DFT results

According to DFT-PBEsol, a Co5Cu2(100) slab (Immm) (slab thickness = 3.7 Å) has a density of states within about 0.2 eV of the Fermi energy of 1.358 states/eV per atom, a spin polarisation in the vicinity of the Fermi level of -71.44 % and a largest local spin magnetic moment μ_spin of 1.903 μB.
According to r2SCAN+SOC, an Au3AgSn3(0001) slab (R-3) (slab thickness = 11.5 Å) (remark: doubtful) has a density of states within about 0.2 eV of the Fermi energy of 0.346 states/eV per atom.
According to MS1, Mg7ReC12 (Cm) (two solute atoms far from each other) (remark: doubtful: it includes the strain energy of another functional's geometry) has a binding energy Eb of the defect pair (negative for attraction) of -2.103 eV.
According to BEEF-vdW, the Se_O defect in HfZr3O (R-3m) (1/7 substitution) has a density of states within about 0.4 eV of the Fermi energy of 0.822 states/eV per atom.
At the DFT-r2SCAN level, a Rb2KAt3(11-20) slab (P-3m1) (slab thickness = 7.8 Å) shows an ionization energy of 5.11 eV.
At the SCAN+rVV10 level, the Ta_In defect (6-fold site) in Ni2In3 (P-3m1) (1/18 substitution) (remark: doubtful: it includes the strain energy of another functional's geometry) shows a substitutional energy of 0.77 eV.
At the DFT-r2SCAN level, TiPtGa (P63/mmc) shows a lattice parameter a of 4.385 Å and a c of 5.481 Å.
At the DFT-HSE06 level, a MgAg2GeSe4(100) slab (I-4) (slab thickness = 11.9 Å) shows an electron affinity of 4.82 eV.
According to DFT-r2SCAN, the Sn_i (q = 0) defect in Sn3Si4 (C2/m) (42-atom cell, Si-rich growth conditions) (remark: doubtful: the cell, or its vacuum, may be too small for this result) has an E_f of 3.09 eV.
According to r2SCAN+rVV10, Ca2MoO5 (I4mm) has a lattice parameter a of 5.765 Å, a crystal density of 3.377 g/cm³, an average nearest-neighbor distance of 1.951 Å and an average distance between Ca and its 4 nearest neighbours of 2.309 Å.
According to DFT-r2SCAN, In4B4P2SbAs5 (I-42m) has a crystal density of 5.397 g/cm³, an average nearest-neighbor distance of 2.304 Å, a lattice parameter a of 5.357 Å, a c of 22.75 Å, an average distance between Sb and its 2 nearest neighbours of 2.329 Å and an average distance between As and its 2 nearest neighbours of 2.193 Å.
At the SevenNet-0+D3(BJ) (machine-learned potential) level, the Li_Pt defect in Cs3PtH5 (P4/mbm) (1/4 substitution) shows a substitutional energy of 1.79 eV.
At the DFT-HSE06 level, Mn3Ir (Pm-3m) shows a computed bandgap of 0.00 eV. In experiments on Mn3Ir (L12 (AuCu3 type), Pm-3m), the band gap is 0 eV (metallic, no gap).
At the DFT-r2SCAN level, VCrRu10 (P1) shows a density of states within about 0.4 eV of the Fermi energy of 0.899 states/eV per atom and an alloy formation enthalpy from the Cm parent compounds CrRu5 and VRu5 of -0.303 meV/atom.
According to r2SCAN+rVV10, a Cu2HfS2Se(001) slab (C2/m) (slab thickness = 19.9 Å) has an ionization energy of 4.67 eV.
At the DFT (LDA) level, a Pt5Al(110) slab (P4/mmm) (slab thickness = 9.8 Å) (remark: doubtful: it includes the strain energy of another functional's geometry) shows an E_surf of 2.19 J/m^2.
According to DFT-PBEsol, a neutral Hf vacancy in HfZrFe4 (F-43m) (24-atom cell, from the pure elements) has an E_f of 3.30 eV.
According to DFT-HSE06, a Ta5WMo4(110) slab (P4/mmm) (slab thickness = 9.0 Å) has an E_vac − EF of 4.78 eV.
At the DFT-PBEsol level, B5P2AsBi2 (P1) (remark: doubtful) shows an ε(0) of 13.4.
According to DFT-HSE06, a cesium dibromoiodide(11-20) slab (R-3m) (slab thickness = 6.4 Å) has an E_surf of 0.04 J/m^2.
According to DFT-HSE06, bismuth dioxide (C2/c) has a computed width of the largest electronic gap close to EF of 2.347 eV and a computed occupied-unoccupied gap of 2.347 eV. As measured, BiO2 (C2/c) has an optical gap of 2.0 eV (at an unstated temperature).
According to vdW-DF3-opt2, the Ag_Pd defect in Sr6PdNi (P-31c) (1/4 substitution) (remark: doubtful: it includes the strain energy of another functional's geometry) has a substitutional energy of 0.92 eV.
At the DFT-r2SCAN level, the (101) surface of Ruddlesden-Popper Sr3Fe2O6 (I4/mmm) (7.5 Å film) (remark: not the ground state) shows an average nearest-neighbor distance of 2.071 Å, a film thickness t from the outermost nuclear positions of 7.245 Å and a shortest interatomic distance d_min of 1.843 Å.
According to DFT-HSE06, a (110)-oriented slab of TiAg2Al (with a thickness of about 8 Å) has a computed bandgap of 0.00 eV.
According to DFT-r2SCAN, manganese distannide (I4/mcm) has a lattice parameter a of 6.749 Å and a c of 5.647 Å. As measured, it has a = 6.66 Å (tI12).
According to DFT-PBEsol, Sc5Zn4Al (P4/mmm) has a volume of 18.2 Å^3/atom.
According to DFT-PBEsol, a SrGa2Si2(11-20) slab (P-3m1) (slab thickness = 6.3 Å) has a computed bandgap of 0.00 eV.
According to DFT-PBEsol, the (110) surface of Ru2CoCuAl4 (P4mm) (6.3 Å film) has an E_vac − EF of 4.83 eV.
At the r2SCAN+D3(BJ)-ATM level, the Te_Zn defect (6-fold site) in tetragonal zinc orthotitanate (1/8 substitution) shows a substitutional energy of 5.72 eV.
According to B3LYP, Pb4Sn2S3Te3 (P3m1) has a computed width of the largest electronic gap close to EF of 1.210 eV and a computed occupied-unoccupied gap of 1.210 eV.
According to DFT-r2SCAN, a (100)-oriented slab of WAgCu (approx. thickness 11 Å, Ru instead of the outermost Ag) has a density of states within about 0.2 eV of the Fermi energy of 0.631 states/eV per atom.
At the DFT-HSE06 level, a Bi2S2Se(010) slab (Immm) (slab thickness = 13.8 Å) shows an ionization energy of 5.67 eV.